Computed values

At the SOGGA level, TiMoGe₂Si₂ (No. 38) (+2% uniaxial strain along [001], other dimensions held) shows an electronic density of states near the Fermi level (within about 0.2 eV) of 0.425 states/eV per atom, an energy relative to the unstrained structure of 6.103 meV/atom and a uniaxial stress σ (positive in tension) of 6.864 GPa.

According to SevenNet-l3i5 (machine-learned potential), La₂Co₈AlGa (No. 71) (remark: doubtful: it relaxed to a cell whose proportions differ from the given one's by over 8%) has a volume of 15 Å³/atom.

At the revTPSS level, ZrTiAu (No. 74) (on the lattice of ZrTiIr) shows a calculated band gap of 0.0 eV.

According to MS0, Cs₂Rb₃LiF₆ (No. 5) has an electron effective mass of 0.59 m_e.

At the PBEsol level, Hg₄BeS₄Se (No. 160) shows a volume of 24 Å³/atom.

At the PET-MAD-S 1.6 (machine-learned potential) level, AuAgCu2 (I4/mmm) shows a formation energy from the elements of 0.0 eV/atom.

At the PBEsol+D3 level, CdZn₅S₃Se₃ (No. 156) shows a volume of 22 Å³/atom.

According to PET-OMat-S (machine-learned potential), ZrPtGe (P63mc) has a K0 of 139 GPa.

According to LDA, Ga₂Al₃P₃Bi₂ (No. 44) (remark: doubtful: it includes the strain energy of another functional's geometry) has a formation energy from the elements of -0.2 eV/atom.

At the r²SCAN+SOC level, CuPt₄ (No. 87) (-1.6% biaxial strain in the (001) plane) shows an electronic density of states near the Fermi level (within about 0.2 eV) of 1.081 states/eV per atom, an energy relative to the unstrained structure of 5.125 meV/atom and an average in-plane stress (tensile positive) of -3.643 GPa.

At the rev-vdW-DF2 level, Mg2Cd3Se3Te2 (R3m) (-3.6% uniaxial strain along [0001]) shows a volume of 30 Å³/atom.

According to SevenNet-l3i5 (machine-learned potential), CdYAl₄ (No. 71) has a min. optical phonon freq. at Γ (imag. as negative) of 52.02 1/cm.

At the r²SCAN+rVV10 level, α-molybdenum(IV) telluride (+4.5% shear strain between [1-100] and [0001]) shows a calculated Eg^dir of 1.083 eV. In experiments on MoTe2 (P63/mmc), the smallest direct gap is 1.06 eV (roughly, as the A exciton's energy, at an unstated temperature, by spectroscopic ellipsometry, on exfoliated multilayer flakes).

At the LDA level, Pb₅S₂Se₂Te (No. 160) (remark: doubtful) shows a reciprocal of the direction-averaged inverse hole effective mass of 0.124 m_e.

At the r²SCAN level, NaLuPo2 (R-3m) (+2.4% uniaxial strain along [11-20]) shows a min. optical phonon freq. at Γ (imag. as negative) of 67.87 1/cm, a direction-averaged optical dielectric constant of 7.686 and a static refractive index n(0) averaged over directions of 2.772.

According to r²SCAN, TiCuGeSi (P4/nmm) has a mass density of 6.162 g/cm³, a mean distance to the closest neighbouring atom of 2.507 Å, an a of 3.641 Å, a cell parameter along the c axis of 8.625 Å and a mean distance between the titanium site and the 12 closest atoms of 2.772 Å.

According to r²SCAN, RuPt₅ (No. 12) has a mean distance between the ruthenium site and the 12 closest atoms of 2.740 Å.

At the r²SCAN level, InPS2Se2 (C2) (remark: doubtful) shows a Tr(κL)/3 at 300 K of 2.468 W m-1 K-1 and an average lattice thermal conductivity of the isotopically pure crystal at 300 K of 2.502 W m-1 K-1.

According to PBEsol, CsAgO₂ (No. 15) (remark: doubtful) has a reciprocal of the direction-averaged inverse hole effective mass of 2.824 m_e.

At the r²SCAN+rVV10 level, digallium tritelluride (Ga₂Te₃) (No. 166) shows a volume of 27 Å³/atom.

At the vdW-DF3-opt1 level, Si3Se4 (Pbam) (+1.6% uniaxial strain along [010]) (remark: without LO-TO splitting) shows a highest-frequency Γ mode without LO–TO splitting of 372 1/cm.

According to PBEsol+DMFT, V₂MoN₃ (No. 155) has a max. long-lived d moment (PM state) of 0.103 Bohr magnetons, an instantaneous d-shell moment (maximum over sites) of 1.678 Bohr magnetons and a quasiparticle mass renormalisation of 1.200.

At the SevenNet-0 (machine-learned potential) level, MgHgIn₂F₁₀ (No. 2) (remark: without LO-TO splitting) shows a highest-frequency Γ mode without LO–TO splitting of 536 1/cm.

At the PBEsol+DMFT level, PtRu (No. 166) shows a max. long-lived d moment (PM state) of 0.242 Bohr magnetons, an instantaneous d-shell moment (maximum over sites) of 1.617 Bohr magnetons and a quasiparticle mass renormalisation of 1.183.

According to HSE06+BSE, KAs₄O₆Br (No. 191) (on the lattice of KAs4O6Cl) has a binding energy Eb of the lowest-energy direct exciton of 0.757 eV, an energy of the first bright exciton of 3.803 eV and a refractive index at λ = 589 nm from the Bethe–Salpeter equation of 2.143.

At the HSE06 level, TiVTa₂O₈ (No. 44) shows a longitudinal sound velocity vl (polycrystalline) of 6.734 km/s, a shear sound speed (polycrystalline) of 3.698 km/s and a θD from elastic constants of 547.8 K.

At the PBE0-1/3 level, Ga₂PAs (No. 156) (+1.12% shear strain between [11-20] and [1-100]) shows a calculated Eg^dir of 2.722 eV. Measurements on GaP0.5As0.5 (alloy, F-43m) find a smallest direct gap of 2.04 eV (polycrystal, 1e+17 carriers per cm³, 300 K, electroreflectance).

At the LDA level, Hg4SSe2Te (Pmm2) shows a volume of 29 Å³/atom.

According to SevenNet-l3i5 (machine-learned potential), InB3N4 (Cm) (-0.5% biaxial strain in the (001) plane) has an energy relative to the unstrained structure of 0.553 meV/atom and an average in-plane stress (tensile positive) of -1.919 GPa.

At the PET-OMat-S+D3(BJ) (machine-learned potential) level, COSe (No. 160) (on the lattice of COS) (remark: without LO-TO splitting) shows a highest-frequency Γ mode without LO–TO splitting of 1980 1/cm.

At the r²SCAN level, LiO (P42/mnm) shows a direction-averaged optical dielectric constant of 2.448, a static refractive index n(0) averaged over directions of 1.565 and a birefringence Δn (ne − no) of -0.140.

At the SevenNet-l3i5 (machine-learned potential) level, CdGaBiTe₂Se₂ (No. 5) shows a formation energy from the elements of -0.3 eV/atom.